Formula; Symmetry; Case; Theory; Remark; Result; measured
TaNi3; Pmmn; -1.5% biaxial strain in the (001) plane; EAM (force field); -; "energy relative to the unstrained structure 5.607 meV per atom; mean in-plane stress (negative in compression) -5.018 GPa"; -
Fe-Ni-Au compound FeNi2Au; R-3m; +1.5% biaxial strain parallel to (0001); CHGNet 0.3.0 (machine-learned potential); -; "energy relative to the unstrained structure 4.153 meV per atom; mean in-plane stress (negative in compression) 3.113 GPa"; -
KHg4Bi3; P4/mmm; -1.5% biaxial strain in the (001) plane; r2SCAN; -; atomic volume 32.4 Å3/atom; -
MnNi2Bi; P4/mmm; -; PET-OMat-S (machine-learned potential); -; "Hill-averaged shear modulus G_H 27.03 GPa; Hill-averaged Young's modulus 71.89 GPa; elastic stiffness coefficient c11 104.9 GPa; elastic stiffness coefficient c12 29.91 GPa; elastic stiffness coefficient c13 86.51 GPa; elastic stiffness coefficient c33 140.6 GPa"; -
magnesium zirconium oxide MgZr3O; Cmcm; -; AM05; -; DOS within ~0.2 eV of E_F 0.633 states/eV per atom; -
Co-Ni compound Co3Ni; P-6m2; -0.5% biaxial strain parallel to (0001); LDA; -; atomic volume 9.9 Å3/atom; -
α-CaF2; -; -; PBEsol; -; atomic volume 13.3 Å3/atom; volume = 13.58 Å³/atom (diffraction)
gallium aluminum oxide Ga3AlO6; Cmc21; -; PBEsol; -; atomic volume 10.4 Å3/atom; -
zirconium tantalum chromium carbide ZrTaCrC; P-6m2; -; BEEF-vdW; -; atomic volume 14.6 Å3/atom; -
ZnGa2SeTe3; P1; P1-type order, 42% pairs of dissimilar atoms; PBEsol; -; energy relative to the P1 ordering with 50% unlike pairs 3.129 meV per atom; -
hafnium aluminum carbide Hf2Al2C; R-3m; -; LDA; -; E_f -0.49 eV atom⁻¹; -
iron oxide Fe4O5; Cmcm; -; OFR2; not the ground state; "DOS within ~0.4 eV of E_F 0.597 states/eV per atom; near-E_F spin polarization -54.06 %; maximum local spin moment 3.895 Bohr magnetons"; -
barium tin telluride Ba2SnTe3; C2/c; P = 1.5 GPa; r2SCAN; doubtful; electron effective mass 0.27 mₑ; -
Ba4AsTe3; Pm-3m; using the Ba4AsSe3 cell parameters; PET-MAD-S 1.6 (machine-learned potential); -; compression modulus 54 GPa; -
Li-Sc-In-Al compound LiScInAl; Pmmm; -; vdW-DF; doubtful: it includes the strain energy of another functional's geometry; E_f -0.33 eV atom⁻¹; -
Sn4Se3Te; -; 2D sheet; PBEsol; doubtful; electron effective mass 0.09 mₑ; -
Y-Co-In compound Y2Co2In; P4/mbm; -; LDA; doubtful; net spin moment 0.05 μB per atom; -
Hf3Se5Te; R3; -; r2SCAN+D3(BJ); -; E_f -1.46 eV atom⁻¹; -
chalcopyrite CdGeAs2; I-42d; P = 1 GPa; PBEsol+D3; -; atomic volume 24.0 Å3/atom; -
Li2SiTe3; Imm2; -; MACE-MPA-0 (machine-learned potential); doubtful: the cell is unstable against strain in DFT; "Hill-averaged shear modulus G_H 7.47 GPa; Hill-averaged Young's modulus 19.94 GPa; VRH Poisson's ratio 0.335; v_L (polycrystal) 2.780 km/s; polycrystalline shear wave velocity 1.385 km/s; θ_D from the mean sound velocity 148.6 K"; -
Lu2ScAlO6; C2/m; -1.5% uniaxial strain along [010]; r2SCAN; -; electron effective mass 0.64 mₑ; -
Ta-Nb-W-Co compound TaNbW2Co8; P3m1; -1.5% uniaxial strain parallel to [1-100]; WC; -; DOS within ~0.4 eV of E_F 1.481 states/eV per atom; -
calcium scandium tantalum oxide Ca2ScTaO6; P4/mmm; -; mBJ; -; harmonic mean of the directional hole effective masses 1.596 mₑ; -
TaTiVWS8; P2/m; -; SOGGA11; -; "DOS within ~0.4 eV of E_F 0.558 states/eV per atom; near-E_F spin polarization 12.70 %; maximum local spin moment 0.921 Bohr magnetons"; -
L12 FePd3; -; P = 7.5 GPa; LDA; -; net spin moment 1.05 μB per atom; FePd3 (Cu3Au type, Pm-3m) at ambient pressure: saturation moment per atom = 1.1 μB (polycrystal, atomically ordered, extrapolated to 0 K, magnetisation)
SnZrSe4; C2/m; -; rev-vdW-DF2; -; DOS within ~0.2 eV of E_F 0.340 states/eV per atom; -
Sn2SiSSe5; P3m1; -; mTASK; -; calculated E_gap 1.20 eV; -
copper bismuth manganese selenide Cu2BiMnSe4; I-42m; -; MACE-MPA-0 (machine-learned potential); without LO-TO splitting; ω_max(Γ) 180 1/cm; -
MoVPt2S8; P2; -; r2SCAN+rVV10; -; net spin moment 0.08 μB per atom; -
Ga4Al2N5P; Cm; -; SevenNet-l3i5 (machine-learned potential); without LO-TO splitting; ω_max(Γ) 667 1/cm; -
EuHg; Pm-3m; -; HSE12s; -; "DOS within ~0.4 eV of E_F 0.626 states/eV per atom; near-E_F spin polarization -2.83 %; maximum local spin moment 7.073 Bohr magnetons"; -
Sc2Mo2BC2; P1; -; PBEsol; -; atomic volume 13.0 Å3/atom; -